{"formula": "FeAl", "sg": "Pm3̄m, No. 221", "case": "biaxial ε∥ = +2%, (110) plane", "xc": "PBEsol", "remark": "doubtful", "mean in-plane stress, positive in tension [GPa]": 7.421}
{"formula": "InOCl", "case": "sheet, under an in-plane biaxial strain of -1.2%", "xc": "SevenNet-l3i5 (machine-learned potential)", "energy relative to the unstrained cell [meV/atom]": 2.536, "mean in-plane stress, positive in tension [N/m]": -1.394}
{"formula": "K5AgTe3", "sg": "P-62m", "xc": "r²SCAN+rVV10", "remark": "doubtful", "hole mass (harmonic mean over directions) [m_e]": 2.100}
{"formula": "TlGaPAs", "sg": "Pmm2, No. 25", "case": "using the InGaPAs cell parameters", "xc": "PET-OMat-S (machine-learned potential)", "bulk modulus [GPa]": 62}
{"formula": "Co₉Cu", "sg": "Amm2, No. 38", "xc": "PBE", "lattice constant a [Å]": 4.045, "lattice constant b [Å]": 12.51, "lattice constant c [Å]": 4.330, "density [g/cm³]": 9.006, "mean distance to the nearest neighbour [Å]": 2.479}
{"formula": "Pb₇Se₆Te", "sg": "C2/m, No. 12", "xc": "LDA", "volume [Å³/atom]": 28}
{"formula": "Hg", "sg": "P6/mmm, No. 191", "case": "uniaxial strain ∥ [0001]: +0.8%", "xc": "PBE+D3", "volume [Å³/atom]": 29, "measured": "unstrained Hg (P21/c): volume = 45.13 Å³/atom (diffraction)"}
{"formula": "Cd2SeTe", "sg": "P-4m2", "case": "-2.4% biaxial strain in the (001) plane", "xc": "bond-order (force field)", "lowest optical phonon at the zone centre (negative if imaginary) [cm⁻¹]": 78.16}
{"formula": "cubic perovskite CaZrO₃", "xc": "PBEsol", "Poisson's ratio (Hill average)": 0.277, "longitudinal speed of sound in a polycrystal [km/s]": 8.090, "transverse speed of sound in a polycrystal [km/s]": 4.496, "elastic Debye temperature [K]": 622.0}
{"formula": "AlB2-type TiB₂", "case": "strained +1.12% in shear between [0001] and [11̄00]", "xc": "SevenNet-0 (machine-learned potential)", "remark": "without LO-TO splitting", "highest zone-center phonon frequency [cm-1]": 789}
{"formula": "monoclinic HfO₂", "xc": "PBEsol", "mean electron effective mass [m_e]": 1.40}
{"formula": "ordered MoS₀.₅Se₁.₅", "sg": "P6̄m2, No. 187", "xc": "PBE+D3(BJ)", "formation energy [eV/atom]": -0.8}
{"formula": "GeSi₂O₆", "sg": "C2, No. 5", "case": "biaxial ε∥ = +0.75%, (001) plane", "xc": "PBE", "energy relative to the unstrained cell [meV/atom]": 0.154, "mean in-plane stress, positive in tension [GPa]": 0.582}
{"formula": "BaTiO3", "sg": "Amm2", "case": "+3% biaxial strain in the (001) plane, other dimensions held", "xc": "PBE0", "computed smallest direct gap [eV]": 4.817, "measured": "unstrained BaTiO3 (P4mm): smallest direct gap = 3.05 eV (298 K, optical absorption)"}
{"formula": "beta-Ti", "xc": "PBEsol", "volume [Å³/atom]": 16, "measured": "volume = 17.68 Å³/atom (298 K, diffraction)"}
{"formula": "ThSbTe", "sg": "P4/nmm, No. 129", "case": "+2% biaxial (100) strain at constant perpendicular cell length", "xc": "SevenNet-0 (machine-learned potential)", "energy relative to the unstrained cell [meV/atom]": 9.921, "mean in-plane stress, positive in tension [GPa]": 2.561}
{"formula": "Rb₄CuPBr₃", "sg": "P6̄m2, No. 187", "case": "at 2 GPa", "xc": "revTPSS", "net magnetic moment [μB/atom]": 0.0}
{"formula": "TiSSe", "sg": "P6̄m2, No. 187", "case": "P6̄m2 ordering, 0% unlike pairs", "xc": "rev-vdW-DF2", "density of states within about 0.4 eV of the Fermi level [states/eV per atom]": 0.402}
{"formula": "ordered In₀.₅Ga₀.₅Te", "sg": "I222, No. 23", "case": "biaxial ε∥ = +2%, (100) plane", "xc": "PET-OMat-S (machine-learned potential)", "volume [Å³/atom]": 32}
{"formula": "In₂SbBi", "sg": "P4mm, No. 99", "case": "uniaxial strain ∥ [100]: +1.5%", "xc": "PBE+D3(BJ)", "computed band gap [eV]": 0.0}
{"formula": "MnCd", "sg": "Pm3̄m, No. 221", "xc": "PBE", "remark": "not the ground state", "formation energy [eV/atom]": 0.3}
{"formula": "HfZrSi2O8", "sg": "I-4", "xc": "PBE", "lowest optical phonon at the zone centre (negative if imaginary) [cm⁻¹]": 164.3, "mean electronic relative permittivity": 4.428}
{"formula": "La₄InSnPb₄", "sg": "P4/m, No. 83", "xc": "PBE", "density of states within about 0.2 eV of the Fermi level [states/eV per atom]": 0.556}
{"formula": "CaSe₂", "sg": "I4/mmm, No. 139", "case": "uniaxial strain ∥ [001]: +2%", "xc": "r²SCAN+rVV10", "lowest optical phonon at the zone centre (negative if imaginary) [cm⁻¹]": 36.95}